Calculated properties

Compound & Symmetry & Case & Method & Remark & Result & lab value \\
\hline
Mg$_3$Ca & No. 194 & on the lattice of Mg3Y & r²SCAN & - & electron-phonon resistivity at 300 K 12 micro-ohm cm & - \\
BaCoNiP2 & I-4m2 & - & PBEsol+DMFT & - & largest paramagnetic-state d-shell local moment at long times 0.305 μB; max. instantaneous d moment 1.437 μB; ratio of the quasiparticle effective mass to the band mass 1.318 & - \\
AgAlSTe & I212121 & on the lattice of AgGaSTe & GGA-PBEsol & - & calculated minimum direct band gap 1.039 eV & - \\
AuRhO$_2$ & No. 194 & - & r²SCAN & - & harmonic mean of the directional hole effective masses 4.179 m0 & - \\
GaB$_2$NAs$_2$ & No. 156 & - & GGA-PBEsol & - & heat of formation -0.2 eV/atom & - \\
TiNbVBi & I4/mmm & +1% biaxial strain in the (100) plane & HSE06 & - & average DOS within approximately ±0.2 eV of the Fermi level 0.452 states/eV per atom; elastic strain energy 2.993 meV atom⁻¹; average in-plane stress (σ$_{xx}$ + σ$_{yy}$)/2 (tensile > 0) 2.455 GPa & - \\
BaAuPb$_3$ & No. 107 & - & r²SCAN & without LO-TO splitting & ω$_{max}$(Γ) 121 cm-1 & - \\
ordered GeS$_{0.5}$Te$_{0.5}$Se & No. 8 & - & HSE06+D3(BJ) & - & V/N 28 Å^3/atom & - \\
TiRuAl$_2$ & No. 123 & - & GGA-PBEsol & - & elastic Debye temperature θ$_D$ 522.0 K & - \\
Ta$_4$Ti$_3$ & No. 191 & - & HSE06 & - & frequency of the lowest Γ-point optical mode (negative values denote imaginary frequencies) -75.57 cm-1 & - \\
Cs$_2$RbAuC$_4$N$_4$ & No. 9 & - & GGA-PBEsol & - & heat of formation -0.1 eV/atom & - \\
Ac4SeS3Br4 & I-42m & - & r²SCAN & - & harmonic mean of the directional hole effective masses 0.873 m0; ω$_{max}$(Γ) of the simulation cell 269.1 cm-1; energy relative to the composition-weighted average of AcSBr and AcSeBr in their P4/nmm forms 3.806 meV atom⁻¹ & - \\
Ti$_4$TaAg$_3$ & No. 123 & - & r²SCAN & - & average DOS within approximately ±0.2 eV of the Fermi level 1.071 states/eV per atom & - \\
CsReCl$_6$ & No. 148 & - & PET-OMat-S (machine-learned potential) & - & arithmetic mean of the Voigt and Reuss shear moduli 2.58 GPa; aggregate Young's modulus Y (VRH) 6.81 GPa; stiffness matrix element C11 8.54 GPa; stiffness matrix element C12 3.92 GPa; stiffness matrix element C13 3.72 GPa; stiffness matrix element C33 19.70 GPa & - \\
Fe6ZnGe & P4/mmm & +0.8% biaxial strain in the (001) plane & GGA-PBEsol & without LO-TO splitting & ω$_{max}$(Γ) 305 cm-1 & - \\
InGa$_5$As$_6$ & No. 157 & - & HSE06 & - & calculated minimum direct band gap 1.006 eV & - \\
Zn$_4$OS$_3$ & No. 31 & - & HSE06 & - & calculated minimum direct band gap 2.930 eV & - \\
Ta$_2$Mn$_3$Si & No. 166 & - & r2SCAN+rVV10 & - & V/N 13 Å^3/atom & - \\
LaAgMgIn$_4$ & No. 123 & - & PBEsol+D3(BJ) & - & average DOS within approximately ±0.4 eV of the Fermi level 0.386 states/eV per atom; energy relative to the composition-weighted average of LaAgIn$_5$ and LaAgMg$_5$ in their P4/mmm forms -47.06 meV atom⁻¹ & - \\
Mg$_2$AuAg & No. 123 & - & r²SCAN & - & ρ$_0$ × λ (∥ c) 9.399 10⁻¹⁶ Ω m²; energy relative to the Fm-3m phase 14.80 meV atom⁻¹ & - \\
Rb2CdZn2O4 & C2/m & - & MACE-MPA-0+D3(BJ) (machine-learned potential) & - & V/N 16 Å^3/atom & - \\
α-VIr & No. 65 & +2.4% uniaxial strain along [010] & LDA & - & V/N 13 Å^3/atom & unstrained VIr (Cmmm): volume = 13.67 Å³/atom (diffraction) \\
Cd$_6$S$_4$SeTe & No. 156 & - & r2SCAN+D4 & doubtful: the gap is so narrow that the bands may be inverted & harmonic mean of the directional hole effective masses 0.283 m0 & - \\
Na$_2$ScO$_6$I & No. 148 & - & MACE-MPA-0 (machine-learned potential) & - & heat of formation -1.8 eV/atom & - \\
TiMoAu & No. 129 & on the lattice of TiNbAu & GGA-PBEsol & - & electron-phonon resistivity at 300 K 20 micro-ohm cm & - \\
FeCo$_3$Pd$_2$ & No. 10 & on the lattice of FeCo3Ni2 & r²SCAN & - & net magnetic moment μ 1.5 Bohr magnetons per atom & - \\
NbTi$_2$Ru$_3$ & No. 123 & - & PET-OMAD-S (machine-learned potential) & - & heat of formation -0.6 eV/atom & - \\
CsKTe & No. 131 & - & r²SCAN & - & V/N 54 Å^3/atom & - \\
RbCsHgTe & No. 216 & - & GGA-PBEsol & - & V/N 40 Å^3/atom & - \\
Ca$_4$HfGe$_3$O$_{12}$ & No. 2 & - & r²SCAN & - & V/N 11 Å^3/atom & - \\
Pb$_3$GeS$_3$Se & No. 47 & - & HSE06 & - & V/N 26 Å^3/atom & - \\
CsBr$_3$ & No. 166 & - & HSE06 & - & calculated minimum direct band gap 3.467 eV & - \\